Computed values

r2SCAN+rVV10 run on HgThMoSe6 in P-4 finished: volume = 29.5 Å³ per atom
DFT (r2SCAN) run on CaLa3NiPd11(110) in Fmm2, no spin finished: work function = 3.20 eV
DFT (r2SCAN) run on Cu2S in Cmc21 finished: volume = 16.1 Å³ per atom [measured: Cu2S (P43212): volume 15.02 Å³/atom (diffraction)]
DFT (r2SCAN) run on Cr4CoAlB4 in Pmm2 finished: volume = 9.1 Å³ per atom